First-principles data

When cubic V$_{6}$GaGe (Pm$\bar{3}$) ((001) in-plane biaxial strain of +2%, no out-of-plane cell relaxation) is calculated with DFT (PBEsol), the mean NN distance is 2.425 angstrom, the shortest Ga–neighbor distance in the first coordination shell is 2.675 angstrom and the maximum distance from Ga to its first-shell neighbors is 2.694 angstrom. We ran DFT (r2SCAN) on rhombohedral ordered In$_{0.5}$GaAl$_{0.5}$O$_{3}$ (R3) (under uniaxial strain of +1% in the [1$\bar{1}$00] direction, other dimensions fixed) and found that its CBM effective mass is 0.26 m₀. We ran DFT (r2SCAN) on hexagonal Y$_{2}$MnCoO$_{6}$ (P$\bar{6}$m2) (+2% equibiaxial strain in (11$\bar{2}$0)) (remark: not the ground state) and found that its N(E) within ~0.2 eV of E$_{F}$ is 0.302 states/eV per atom, its spin polarization near E$_{F}$ is -71.13 % and its largest local magnetic moment (spin contribution) is 3.182 μ_B. When SiO2 (amorphous) is measured, the electron mass is 0.5 m_e (film, tunnelling effective mass, thermally grown thin oxide, Fowler-Nordheim tunnelling). We ran DFT (PBEsol) on monoclinic silicon dioxide (Cc) (under uniaxial strain of -4.5% in the [100] direction, other dimensions fixed) and found that its CBM effective mass is 0.55 m₀. When Mn2Tl3V3O14 (P31m) is calculated with PBE+U, the magnetic moment per atom is 0.18 μ_B/atom. When cubic MnPtAs (F$\bar{4}$3m) is calculated with DFT (PBE), the magnetic moment per atom is 1.33 μ_B/atom. When orthorhombic ZnBiS (Pnma) is calculated with AM05 (remark: doubtful: it includes the strain energy of another functional's geometry), the formation energy from the elements is -0.19 eV per atom. As measured, unstrained SiC (P63mc) has a volume of 10.34 Å³/atom (diffraction). When 2H-SiC (P63mc) (-1% uniaxial strain along [1-100]) is calculated with DFT (PBE), the cell volume per atom is 10.4 A^3/atom.